First-principles data

| crystal | space group | system | functional | calculated band gap Eg [eV] | observed |
|---|---|---|---|---|---|
| InP(110) surface | - | 16.7 Å thick layer | HSE06@PBE | 1.65 | bulk InP (F-43m): band gap = 1.34 eV (298 K) |
| In3TeSeS | P3m1 | (11-20) surface, 8.3 Å film | DFT-PBE | 0.00 | - |
| MoSSe | P6_3mc, no. 186 | 2D form, number of layers: 2 | DFT-PBE | 0.87 | MoSSe (P3m1): band gap = 1.96 eV (film, 1 layer, 13 K, scanning tunnelling spectroscopy) |
| TiSiN2O | Cc, no. 9 | - | DFT-HSE06 | 3.80 | - |
| Zn3SeTe2 | Imm2, no. 44 | - | HSE06@PBE | 1.99 | - |
| ZnGa2Te4 | C2 | - | HSEsol | 1.63 | ZnGa2Te4 (phase not stated): band gap = 1.35 eV (298 K, structure uncertain) |
| SnSi2Ge3(11-20) surface | P3m1, no. 156 | H-terminated 6.0 Å slab | DFT-r2SCAN | 1.71 | - |
| Ga2SeS(100) surface | Pmn2_1, no. 31 | 9.3 Å thick layer | PBE0@PBE | 2.52 | - |